DFT results

Q: What does r2SCAN+rVV10 give for CaMn2Sb2 (space group I4/mmm, tetragonal)?
A: The E_form is -0.54 eV atom⁻¹.

Q: What does r2SCAN meta-GGA give for BaPd2P (space group P4/nmm)?
A: The E_form is -0.90 eV atom⁻¹.

Q: What does r2SCAN meta-GGA give for Li2TiO3 (space group P3112, trigonal)?
A: The E_form is -2.86 eV atom⁻¹.
When Li2TiO3 (C2/c) is measured, the formation enthalpy is -1671 kJ/mol (298.15 K, National Bureau of Standards selected value).

Q: What does r2SCAN meta-GGA give for CsTl4Br3Cl2 (space group R-3m, rhombohedral)?
A: The E_form is -1.25 eV atom⁻¹.

Q: What does r2SCAN meta-GGA give for BaCaIrH5 (space group P4mm, tetragonal)?
A: The E_form is -0.67 eV atom⁻¹.

Q: What does r2SCAN+rVV10 give for AgBi2O2Cl3 (space group I4/mmm, tetragonal)?
A: The E_form is -1.27 eV atom⁻¹.

Q: What does r2SCAN meta-GGA give for RbSnI3 (space group Pnma, orthorhombic)?
A: The E_form is -1.02 eV atom⁻¹.

Q: What does DFT (PBE) give for CrGeS3 (space group R-3)?
A: The E_form is -0.47 eV atom⁻¹.

Task: estimate the r2SCAN meta-GGA result for NaSH (space group R3m, rhombohedral).
Answer: E_form -0.81 eV atom⁻¹
As measured, NaSH (II, R-3m) has a formation enthalpy of -0.817 eV/atom.

Task: estimate the r2SCAN meta-GGA result for Tl6UO12 (space group R-3).
Answer: E_form -1.29 eV atom⁻¹

Task: estimate the DFT (PBE) result for Ni2AlSi (space group Pmc21, orthorhombic).
Answer: E_form -0.47 eV atom⁻¹

Q: What does DFT (PBE) give for BaMg4Ge2 (space group P42/mnm, tetragonal)?
A: The E_form is -0.34 eV atom⁻¹.

Task: estimate the r2SCAN+rVV10 result for Rb4RaAs2 (space group Pnma, orthorhombic).
Answer: E_form -0.62 eV atom⁻¹

Q: What does DFT (PBE) give for Sc12NiSi7 (space group Imm2, orthorhombic) (non-spin-polarized)?
A: The E_form is -0.70 eV atom⁻¹.

Q: What does r2SCAN+D4 give for PaXeF9 (space group P-1, triclinic)?
A: The E_form is -2.50 eV atom⁻¹.

Task: estimate the r2SCAN meta-GGA result for Na2BaP4O12 (space group P4/nbm, tetragonal).
Answer: E_form -2.56 eV atom⁻¹

Task: estimate the r2SCAN meta-GGA result for Si4P3H7 (space group P31m, trigonal).
Answer: E_form -0.07 eV atom⁻¹

Q: What does r2SCAN meta-GGA give for LaFeNi8Zn4 (space group I4/mcm, tetragonal)?
A: The E_form is -0.23 eV atom⁻¹.

Q: What does r2SCAN meta-GGA give for Gd3Al2 (space group P42/mnm, tetragonal)?
A: The E_form is -0.41 eV atom⁻¹.

Task: estimate the r2SCAN+U+rVV10 result for PbMn2O4 (space group Ama2).
Answer: E_form -1.76 eV atom⁻¹

Q: What does r2SCAN meta-GGA give for NaNO3 (space group Fdd2, orthorhombic)?
A: The E_form is -0.98 eV atom⁻¹.
As measured, NaNO3 (R-3c) has a formation enthalpy of -467.85 kJ/mol (298 K).

Q: What does r2SCAN meta-GGA give for KCuTe (space group P63/mmc, hexagonal)?
A: The E_form is -0.71 eV atom⁻¹.

Q: What does r2SCAN meta-GGA give for KCaSb (space group F-43m)?
A: The E_form is -0.68 eV atom⁻¹.

Task: estimate the r2SCAN meta-GGA result for Ac3NS3 (space group R3c, rhombohedral).
Answer: E_form -2.25 eV atom⁻¹